DFT results

| Formula | Symmetry | Case | Method | Remark | Result | experiment |
|---|---|---|---|---|---|---|
| Ni2PtAg3Bi6 | R-3 | -1% biaxial strain in the (0001) plane | PBEsol+DMFT | - | largest long-lived d-shell local moment in the paramagnetic state 0.051 μB; largest instantaneous d-electron local moment 0.952 μB; effective mass enhancement 1.093 | - |
| tetragonal Li4Au | I4/mmm | - | LDA | - | electronic density of states near the Fermi level (within about 0.2 eV) 0.369 states/eV per atom | - |
| tetragonal Al2GeSe | I-42d | - | GGA-PBEsol | - | lowest zone-center optical phonon frequency (negative if imaginary) 79.03 cm-1 | - |
| Zn4SiGeO8 | F-43m | - | GGA-PBEsol | - | elastic constant C44 85.31 GPa; polycrystalline Poisson's ratio ν (Hill average) 0.336; speed of sound (longitudinal, polycrystalline) 7.075 km/s; polycrystalline transverse sound velocity 3.516 km/s; θD from elastic constants 544.5 K | - |
| monoclinic indium(II) sulfide (InS) | C2/m | - | r2SCAN+D3(BJ) | - | mean S-site bond distance (CN = 3) 2.538 Å | - |
| monoclinic Au3AgLi4Te4 | C2/m | - | WC | doubtful: it includes the strain energy of another functional's geometry | E_form -0.44 eV atom⁻¹ | - |
| In3AlP2As2 | Pmm2 | - | HSE | - | calculated minimum vertical band gap 1.275 eV | - |
| trigonal B4N2PAs | P3m1 | under 3 GPa | GFN1-xTB (tight binding) | - | calculated minimum vertical band gap 0.409 eV | - |
| wurtzite BAs | P63mc | at 12 GPa | GGA-PBEsol | - | directionally averaged long-wavelength refractive index 3.082; double refraction (ne − no) 0.093 | BAs (F-43m) at ambient pressure: refractive index 3.04 (at 908 nm, Fabry-Perot interference) |
| rhombohedral Al3Ga2N5 | R3m | - | r²SCAN | - | lowest zone-center optical phonon frequency (negative if imaginary) 99.44 cm-1; average lattice thermal conductivity at 300 K 133.1 W/(m K); lattice contribution to the thermal conductivity normal to the c axis at 300 K 160.9 W/(m K); average lattice thermal conductivity of the isotopically pure crystal at 300 K 142.4 W/(m K) | - |
| vacancy-ordered double perovskite cesium hexabromozirconate | - | with the lattice vectors of Rb2ZrBr6 | r²SCAN | - | lowest zone-center optical phonon frequency (negative if imaginary) 36.58 cm-1; mean high-frequency relative permittivity 3.415; directionally averaged long-wavelength refractive index 1.848; double refraction (ne − no) 0.000 | - |
| trigonal GaSc2N3 | P-3m1 | -1% biaxial strain parallel to (0001) | PBEsol on HSE06 bands + SOC | - | directionally averaged electron mobility at 300 K 403.1 cm²/Vs; mean electron mobility in the plane of strain at 300 K 413.9 cm²/Vs; electron mobility μe normal to the strain plane at 300 K 381.5 cm²/Vs; hole mobility μh at 300 K (averaged over directions) 190.5 cm²/Vs; in-plane averaged hole mobility μh (strained plane, T = 300 K) 94.89 cm²/Vs; hole mobility μ⊥ at 300 K (perpendicular to the strain plane) 381.8 cm²/Vs | - |
| Hg6Se4TeS | Cm | - | GGA-PBEsol | - | polycrystalline transverse sound velocity 1.329 km/s; θD from elastic constants 145.0 K | - |
| rhombohedral barium carbodiimide (BaCN2) | R-3m | -1% biaxial strain parallel to (0001) | SCAN+rVV10 | - | strain energy per atom 1.127 meV/atom; average in-plane stress (σxx + σyy)/2 (tensile > 0) -0.721 GPa | - |
| hexagonal Sc2PBi | P6_3/mmc | biaxially strained by +1.5% in the (11-20) plane, cell otherwise fixed | HISS | - | electronic density of states near the Fermi level (within about 0.2 eV) 0.187 states/eV per atom; strain energy per atom 6.330 meV/atom; average in-plane stress (σxx + σyy)/2 (tensile > 0) 2.900 GPa | - |
| monoclinic Zn4SSe3 | Cm | - | Stillinger-Weber (force field) | - | average volume per atom 22.1 Å^3/atom | - |